| formula | space group | case | method | result | lab value |
|---|---|---|---|---|---|
| LaMg3P3 | P63/mmc | - | r2SCAN | total magnetic moment per atom 0.00 μ_B/atom | - |
| Mn₂SiO₆ | P4₂/mnm | - | r2SCAN | max. atomic moment 2.40 Bohr magnetons; magnetic polarization J 0.00 T; energy change from FM to the most stable non-FM ordering -51 meV per magnetic atom | - |
| Rb₂LiMoCl₆ | P6̄m2 | - | r2SCAN | total magnetic moment per atom 0.00 μ_B/atom | - |
| ordered Hf₀.₅Zr₀.₅Re₂ | P3̄m1 | - | r2SCAN | heat of formation -0.43 eV per atom | - |
| Li₂NiMnTi₂O₈ | C2/m | - | r²SCAN+U | total magnetic moment per atom 0.00 μ_B/atom | - |
| ferric arsenate | Cmmm | - | r²SCAN+U | heat of formation -1.50 eV per atom | FeAsO4 (P21/c): formation enthalpy = -899 kJ/mol (298.15 K, calorimetry) |
| RbKPdO2 | Imm2 | - | HSE06 | computed direct band gap 3.42 eV | - |
| KLi₂(OH)₃ | Ama2 | - | HSE06 | computed band gap 6.68 eV | - |
| Eu₂AsI | R3̄m | - | r²SCAN+rVV10 | total magnetic moment per atom 3.50 μ_B/atom | - |
| CaGd₂SnC | P4/mmm | - | r2SCAN | total magnetic moment per atom 0.00 μ_B/atom | - |
| KCuThSe3 | Cmcm | - | rev-vdW-DF2 | mass per unit volume 5.83 g cm⁻³; decomposition energy ΔE_d (compound minus competing phases) -44 meV per atom | - |
| VAsO₄ | I4₁md | - | the learned potential PET-OMATPES, at its own relaxed structure and not DFT's | volume V from ML-potential-only geometry optimization 9.76 Å^3/atom; E_form (relaxed and evaluated with an ML potential) -1.875 eV per atom; MLIP E_hull (MLIP-relaxed structure) 45 meV per atom | - |
| NaMgVO4 | R-3 | - | r2SCAN | modulus of rigidity 34.4 GPa; elastic modulus 89 GPa | - |
| K2CuMnF6 | I4/mmm | - | r²SCAN+U | mean atomic volume 13.9 Å^3/atom | - |
| lead selenide | R3c | - | r²SCAN+rVV10 | total magnetic moment per atom 0.00 μ_B/atom | - |
| NaFe(TeO₃)₂ | P2₁/c | element: Fe | PBEsol+U+V (U and V by linear response) | PBEsol+U+V max. site moment 3.97 Bohr magnetons | - |
| Cs₂PtAs₂ | Cmcm | - | HSE06 | computed direct band gap 1.78 eV | - |
| Sn2SbSe2I3 | Cmcm | - | r²SCAN+rVV10 | heat of formation -0.36 eV per atom | - |
| Mn₄CrSe₅ | C222₁ | - | r2SCAN | max. atomic moment 4.37 Bohr magnetons; magnetic polarization J 0.00 T; energy change from FM to the most stable non-FM ordering -122 meV per magnetic atom | - |
| CsSbP₂S₆ | P2₁ | - | PBE | total magnetic moment per atom 0.00 μ_B/atom | - |
| ordered W₀.₅Mo₀.₅F₃ | P2₁/c | - | r2SCAN | mass per unit volume 5.78 g cm⁻³; decomposition energy ΔE_d (compound minus competing phases) 163 meV per atom; E_coh 4.76 eV per atom | - |
| NaCrSiO₄ | Imma | - | r²SCAN+U | mass per unit volume 4.09 g cm⁻³; decomposition energy ΔE_d (compound minus competing phases) 167 meV per atom | - |
| SrIn₂Se₄ | I422 | - | r2SCAN | high-frequency dielectric constant ε_∞ (r2SCAN) 6.19 | - |
| TiV₂Cl₆ | C2/m | - | r²SCAN+rVV10 | max. atomic moment 2.41 Bohr magnetons; magnetic polarization J 0.00 T; energy change from FM to the most stable non-FM ordering -68 meV per magnetic atom | - |
| Ti₂VCo | F4̄3m | - | r2SCAN | mean atomic volume 14.2 Å^3/atom | - |
| NaLi₃(SO₄)₂ | C2/m | - | HSE06 | heat of formation -1.91 eV per atom | - |
| Ta3Ga2 | P4/mbm | - | r2SCAN | total magnetic moment per atom 0.00 μ_B/atom | - |
| CaBe₃O₄ | P6̄2c | - | r2SCAN | mass per unit volume 2.80 g cm⁻³; decomposition energy ΔE_d (compound minus competing phases) 78 meV per atom; E_coh 6.07 eV per atom | - |
| AlVO4 | P-1 | temperature: 800 | PET-MAD corrected by r²SCAN, by classical dynamics | mean coefficient of linear thermal expansion between 300 and 800 K 6.7 ppm/°C | - |
| Y₂CrH₆ | Fm3̄m | - | PBE | heat of formation -0.50 eV per atom | - |
| Cu3Co3O8 | C2221 | - | r2SCAN | total magnetic moment per atom 0.00 μ_B/atom | - |
| VRe₃ | Pm3̄n | - | PBE | computed band gap 0.00 eV | VRe3 (phase not stated): band gap = 0 eV (a metal, no gap) |